Simulation summary

crystal, symmetry, system, functional, remark, result, expt.
Ce2Ru2Zn, #71, -, MACE-MPA-0 (machine-learned potential), -, formation enthalpy -0.37 eV per atom, -
CaCo2SiSn, #107, -, r2SCAN+rVV10, -, calculated VBM–CBM gap 0.00 eV, -
Ga2O3, Pbcn, -, DFT-HSE06, without LO-TO splitting, highest Γ-point phonon frequency 741 cm^-1, "Ga2O3 (C2/m): highest zone-centre phonon 767 cm⁻¹ (at room temperature, by Raman scattering, on a single crystal)"
orthorhombic bismuth sulphide, -, +1.5% (100) biaxial strain, GW (G0W0 from r2SCAN), -, calculated smallest valence-to-conduction band gap at the same k-point 1.934 eV, Bi2S3 (Pnma): smallest direct gap 1.7 eV (electrodeposited film)
Ba2ZnO2Br2, C2/m, -, DFT-r2SCAN, -, low-frequency dielectric constant 10.7, -
cubic perovskite magnesium metastannate, -, -, DFT-PBEsol, -, incompressibility 167 GPa, -
MgPbGeO4, #26, -, r2SCAN+rVV10, -, calculated VBM–CBM gap 0.00 eV, -
TiAsPO6F2, #156, -, HSE06+BSE, -, binding energy of the lowest Q = 0 exciton 1.303 eV; optical gap (lowest bright exciton) 3.481 eV; refractive index at 589 nm including excitonic effects 1.873, -